{"compound": "ScAlN2", "space_group": "P3m1", "method": "GW (G₀W₀@PBE)", "calculated smallest direct gap [eV]": 4.365}
{"compound": "C54 TiSi2", "method": "PBEsol", "elastic Debye temperature [K]": 739.8, "experiment": "Debye temperature 662 K (single crystal, calorimetric, T^3 term of the specific heat)"}
{"compound": "MgMoN2", "space_group": "#194", "system": "+2% (0001) biaxial strain", "method": "PBEsol", "strain normal to the (0001) plane [%]": -0.664}
{"compound": "marcasite-type FeSe2", "system": "+2.4% biaxial strain in (100), no Poisson relaxation", "method": "GW (G₀W₀@PBE)", "calculated smallest direct gap [eV]": 0.711}
{"compound": "zinc-blende AlP", "space_group": "#216", "method": "PBEsol", "mean lattice thermal conductivity at 300 K [W/(m K)]": 85.60, "mean lattice thermal conductivity at 300 K with a single isotope of each element [W/(m K)]": 85.60, "experiment": "thermal conductivity 92 W/(m K) (cubic)"}
{"compound": "CaGa", "space_group": "Cmcm", "system": "on the lattice of CaSi", "method": "PBEsol", "remark": "doubtful", "mean distance from the Ga site to its 2 nearest neighbours [Å]": 2.464}
{"compound": "hcp Sc", "method": "optB88-vdW", "mean Fermi velocity [10⁵ m/s]": 2.326}
{"compound": "cubic ZnTe", "method": "PBEsol", "remark": "without LO-TO splitting", "top optical phonon [cm⁻¹]": 182, "experiment": "highest zone-centre phonon 177 cm⁻¹ (zinc blende, single crystal, 300 K, off-resonance Raman)"}
{"compound": "L10 PdPt", "space_group": "P4/mmm", "method": "rSCAN", "remark": "doubtful: it includes the strain energy of another functional's geometry", "energy of mixing from Pd and Pt in the Fm-3m structure [meV/atom]": -35.94}
{"compound": "sulvanite-type Cu3NbSe4", "method": "PBEsol", "static permittivity": 8.1}
{"compound": "alpha-Ta2C", "space_group": "#164", "system": "-1.2% (0001) biaxial strain", "method": "PBEsol", "density of states within about 0.2 eV of the Fermi level [states/eV per atom]": 0.229, "Drude plasma energy (mean over directions) [eV]": 3.613, "Drude plasma energy (in the basal plane) [eV]": 3.543, "Drude plasma energy (along c) [eV]": 3.750, "resistivity times mean free path, ρλ (mean over directions) [10⁻¹⁶ Ω m²]": 22.92, "resistivity times mean free path, ρλ (in the basal plane) [10⁻¹⁶ Ω m²]": 23.64}
{"compound": "Cu3Ni", "space_group": "#187", "method": "PET-OMAD-S (machine-learned potential)", "elastic constant C44 [GPa]": 49.34, "Poisson's ratio (Hill average)": 0.336, "longitudinal speed of sound in a polycrystal [km/s]": 5.159, "transverse speed of sound in a polycrystal [km/s]": 2.563, "elastic Debye temperature [K]": 384.7}